Computed values

orthorhombic Al₂BaTe₄ (Cccm)
functional: r2SCAN+D4
volume: 36 Å³/atom
observed: Al2BaTe4 (P4/nbm): volume 34.77 Å³/atom (diffraction)

cubic In₄RhIr₃ (Im-3m)
functional: r2SCAN+SOC
volume: 17 Å³/atom

orthorhombic SnSr₂O₄ (Cmce)
functional: GGA-PBEsol
volume: 15 Å³/atom

InNiSb (F-43m)
functional: SOGGA
volume: 19 Å³/atom

orthorhombic CdBaO₂ (Pnma)
functional: SCAN+rVV10
volume: 17 Å³/atom
observed: volume 16.86 Å³/atom (diffraction)

trigonal LaCaCsCl₆ (P312)
functional: r2SCAN+SOC
volume: 38 Å³/atom

hexagonal Au₂Ta (P6/mmm)
functional: rMS-RPBEl
volume: 17 Å³/atom

tetragonal Si₅Sn (I-4m2)
functional: GGA-PBEsol
volume: 22 Å³/atom

ZrRuRhGa (F-43m)
functional: TPSS
volume: 15 Å³/atom

rhombohedral BiSbAs₂ (R3m), +1% uniaxial strain along [1-100]
functional: r2SCAN+D3(BJ)
volume: 28 Å³/atom

anatase-type SnO₂
functional: r2SCAN meta-GGA
volume: 14 Å³/atom
observed: SnO2 (P42/mnm): volume 11.91 Å³/atom (diffraction)

K2ClBr (P4/mmm)
functional: PBEsol+D3(BJ)
volume: 31 Å³/atom

zinc-blende CdS
functional: GGA-PBEsol
volume: 25 Å³/atom
observed: volume 24.81 Å³/atom (diffraction)

tetragonal InSc₂YN (P4/mmm)
functional: MS-B86bl
volume: 20 Å³/atom

chalcopyrite ZnSiP₂, -3% uniaxial strain along [110]
functional: r2SCAN meta-GGA
volume: 19 Å³/atom

In4S2Te3Se (P1), -2% biaxial strain in the (010) plane
functional: r2SCAN meta-GGA
volume: 32 Å³/atom